First-principles data

[DD-RSH-CAM] Cu2AlBSe4 (space group I-4): computed largest gap near EF = 3.037 eV, computed energy gap between occupied and unoccupied states = 3.037 eV
[r2SCAN+D3(BJ)] In2AlP3 (space group C222_1): computed largest gap near EF = 1.871 eV, computed energy gap between occupied and unoccupied states = 1.871 eV
[HSE06] SbPbF7 (space group P-1), substitutional In on the Pb site (InPb), on 1 of 4 sublattice sites: computed largest gap near EF = 2.806 eV, computed energy gap between occupied and unoccupied states = 1.923 eV, cell spin magnetic moment = 1 μB, largest on-site spin moment = 0.240 μB
[HSE06] Sn4Ge4S3Se5 (space group Pm), substitutional P on the S site (PS) (site 2 of 3), on 1 of 6 sublattice sites: computed largest gap near EF = 0.919 eV, computed energy gap between occupied and unoccupied states = 0.000 eV
[HSE06+D3(BJ)] BiS2 (space group C2/m), Te substituting for S (site 4 of 4), 1 in 24: computed largest gap near EF = 1.718 eV, computed energy gap between occupied and unoccupied states = 1.718 eV; vs experiment: undoped BiS2 (C2/m): optical gap = 1.1 eV (at an unstated temperature, by UV-Vis-NIR spectroscopy)
[PBEsol] TaO2F (space group Ima2), substitutional Mo on the Ta site (MoTa), on 1 of 8 sublattice sites (remark: doubtful: the moment doesn't fit the electron count, so bands are partly filled on this k-mesh): computed largest gap near EF = 1.844 eV, computed energy gap between occupied and unoccupied states = 0.000 eV; vs experiment: undoped TaO2F (perovskite-type with empty A site, Pm-3m): band gap = 4.1 eV (powder, diffuse reflectance)
[MS1] Ba2SrTeO6 (space group R-3): computed largest gap near EF = 4.167 eV, computed energy gap between occupied and unoccupied states = 4.167 eV
[HSE06] betaII-Li2MnSiO4: computed largest gap near EF = 4.361 eV, computed energy gap between occupied and unoccupied states = 4.361 eV, largest on-site spin moment = 4.293 μB
[HISS] MgHg4STe4 (space group Imm2), neutral S-on-Te antisite (STe) (site 1 of 4), 50-atom host supercell: computed largest gap near EF = 0.513 eV, computed energy gap between occupied and unoccupied states = 0.513 eV
[TPSS] Li7TaO6 (space group R3), In substituting for Li (site 1 of 3), 1 in 14 (remark: doubtful): computed largest gap near EF = 2.030 eV
[HSE06] Mg2HgSe3 (space group Cc), substitutional Cd on the Hg site (CdHg), on 1 of 6 sublattice sites: computed largest gap near EF = 2.242 eV, computed energy gap between occupied and unoccupied states = 2.242 eV
[r2SCAN+D3(BJ)] ScGaAlN3 (space group P63mc), P substituting for N (next to 3 Al and 1 Sc), 1 in 18: computed largest gap near EF = 2.814 eV, computed energy gap between occupied and unoccupied states = 2.814 eV
[SCAN+rVV10] Ba3Sc2Cu2O5S2 (space group I4/mmm), substitutional Pd on the Cu site (PdCu), on 1 of 4 sublattice sites (remark: doubtful: the moment doesn't fit the electron count, so bands are partly filled on this k-mesh): computed largest gap near EF = 1.966 eV, computed energy gap between occupied and unoccupied states = 0.000 eV; vs experiment: undoped Ba3Sc2Cu2O5S2 (I4/mmm): band gap = 3.27 eV (powder, diffuse reflectance)
[HSE06] La2BiO5 (space group P1), neutral O monovacancy (VO) (site 4 of 5), 32-atom host supercell: computed largest gap near EF = 2.505 eV, computed energy gap between occupied and unoccupied states = 2.505 eV
[LDA] KGeTe3 (space group P-1): computed largest gap near EF = 0.679 eV, computed energy gap between occupied and unoccupied states = 0.679 eV
[LDA] Cu2CdSnTe4 (space group I-42m), Ag substituting for Cu, 1 in 8: computed largest gap near EF = 0.465 eV, computed energy gap between occupied and unoccupied states = 0.000 eV